Computed values

| Crystal | Space group | System | Functional | Calculated E_g^dir [eV] | experimental value |
|---|---|---|---|---|---|
| CaTiO3 | P4mm | - | GW (G₀W₀@PBE) | 4.715 | CaTiO3 (orthorhombic perovskite, Pnma): smallest direct gap 3.5 eV (Gamma-Gamma, approximate) |
| vacancy-ordered double perovskite Rb2SnCl6 | - | [110] axis strained uniaxially by +1.5% | hybrid DFT (HSE06) | 3.841 | unstrained Rb2SnCl6 (Fm-3m): optical gap 4.42 eV (powder, diffuse reflectance) |
| Rb2TaNbO6 | Pmm2 | at 20 GPa | GW (G₀W₀@PBE) | 2.960 | - |
| CsSrBr3 | P1 | at 4 GPa | GW (G₀W₀@PBE) | 6.661 | - |